Computed values

We ran r²SCAN on the neutral point defect V_Ru (4-fold site) in ScRu6P4 (space group P-6m2) (pure-element reservoirs, 33-atom supercell) and found that its defect formation enthalpy ΔHf is 1.4 eV.

When the neutral point defect Fe_C in YScFe2CGe2 (space group Cm) (pure-element reservoirs, 28-atom supercell) is calculated with GGA-PBEsol, the defect formation enthalpy ΔHf is 2.6 eV.

We ran SG4 on the (110) surface of Zr2InAl (space group Pmmm) (10.0 Å film) and found that its electron work function is 4.1 eV.

We ran PET-OMat-S (machine-learned potential) on GdPd2Si3 (space group P6/mmm) and found that its isotropic shear modulus μ (Hill approximation) is 40.40 GPa, its Hill Young's modulus EH is 108.4 GPa, its single-crystal elastic constant C11 is 174.9 GPa, its single-crystal elastic constant C12 is 98.36 GPa, its single-crystal elastic constant C13 is 59.72 GPa and its single-crystal elastic constant C33 is 246.9 GPa.

When the point defect Zn_Au (4-fold site) in BaAu3Ge (space group C2/m) (on 1 of 18 sublattice sites) is calculated with r²SCAN, the energy of substitution is 0.3 eV.

When Ag3AsS4 (space group Pmn21) is calculated with HISS+SOC, the calculated largest spacing between adjacent energy levels near the Fermi level is 2.173 eV and the calculated energy gap between occupied and unoccupied states is 2.173 eV.

We ran SOGGA on the point defect Bi_Ge (site 3 of 3) in Sr2PtCu3Ge4 (space group C222) (on 1 of 12 sublattice sites) (remark: doubtful: it includes the strain energy of another functional's geometry) and found that its energy of substitution is 0.4 eV.

When the point defect Zr_Y (14-fold site) in Y6PdIn2 (space group P-62m) (on 1 of 18 sublattice sites) is calculated with HSE, the energy of substitution is 0.6 eV.

When MoAlO4 (space group Cmmm) is calculated with rMS-RPBEl, the near-Fermi-level density of states (DOS, window half-width ≈ 0.4 eV) is 0.225 states/eV per atom.

We ran HSE on a (11-20)-oriented surface of RbCoBiCl6 (space group P312) (d_slab = 6.7 Å) and found that its calculated VBM–CBM gap is 4.2 eV.

When YSc3Pd8Cu4 (space group Immm) is calculated with GGA-PBEsol, the near-Fermi-level density of states (DOS, window half-width ≈ 0.4 eV) is 0.326 states/eV per atom and the ΔE_mix vs. I4/mmm ScPd2Cu and I4/mmm YPd2Cu is 4.580 meV per atom.

We ran HSEsol on PuOBr (space group P4/nmm) and found that its largest local spin magnetic moment μ_spin is 4.330 μ_B.

We ran PET-OMat-S+D3(BJ) (machine-learned potential) on Hf2Zr2SnS10 (space group C2/m) and found that its wavenumber of the lowest-lying optical phonon at the Brillouin zone centre (negative if imaginary) is 36.64 cm-1.

We ran AM05+U on nickel orthosilicate (space group Fd-3m) and found that its largest local spin magnetic moment μ_spin is 1.770 μ_B. When Ni2SiO4 (Pnma) is measured, the ordered moment is 2.08 μB (for Ni, 2 K, neutron powder diffraction).

When Pt8Al (space group I4/mmm) is calculated with HSE, the calculated VBM–CBM gap is 0.0 eV.

When the point defect Zn_Cu in L10 AuCu (on 1 of 16 sublattice sites) is calculated with HSE, the energy of substitution is -0.3 eV.